1. cubic AuCdSn (F-43m, cubic): DFT (PBEsol) calculated band gap 0.00 eV
2. Cs2PtP2 (Cmcm): DFT (PBE) atomic volume 33.2 Å³ per atom
3. tetragonal NaMgAs (P4/nmm, tetragonal): hybrid DFT (HSE06) formation energy -0.73 eV per atom
4. tetragonal BrF5 (I4, tetragonal): diffusion Monte Carlo on cohesion (with LDA's fixed nodes) diffusion Monte Carlo cohesive energy 1.71 eV per atom
5. Re2SiAs2 (P-4c2): hybrid DFT (HSE06) calculated minimum direct band gap 0.98 eV
6. tetragonal Sr4CaGaSi2 (I4/mcm, tetragonal): DFT (r2SCAN) atomic volume 32.6 Å³ per atom
7. trigonal K3Nb3Si2O13 (P31c, trigonal): r2SCAN+rVV10 atomic volume 13.4 Å³ per atom [lab value: K3Nb3Si2O13 (P-62m): volume 13.53 Å³/atom (diffraction)]
8. orthorhombic CoF3 (Ibam, orthorhombic): hybrid DFT (HSE06) calculated band gap 4.10 eV
9. ZnCo(SeO3)2 (P21/c): r2SCAN+U decomposition energy ΔEd (compound minus competing phases) 23 meV/atom
10. Mg4O(SO4)3 (P-43m): DFT (PBE) net spin moment 0.00 μB/atom
11. tetragonal SrTiO3 (I4/mcm): hybrid DFT (HSE06) atomic volume 11.8 Å³ per atom [lab value: volume 11.84 Å³/atom (diffraction)]
12. marcasite-type OsP2 (Pnnm): DFT (r2SCAN) shear modulus G 171.6 GPa, modulus of elasticity 410 GPa
13. orthorhombic YPaW2N6 (Imm2, orthorhombic): DFT (r2SCAN) formation energy -1.18 eV per atom
14. H-LaBO3: hybrid DFT (HSE06) calculated band gap 6.26 eV
15. cubic Y4PtCd (F-43m, cubic): DFT (r2SCAN) atomic volume 26.9 Å³ per atom
16. monoclinic TlHgOF (P2_1/m, monoclinic): r2SCAN+rVV10 net spin moment 0.00 μB/atom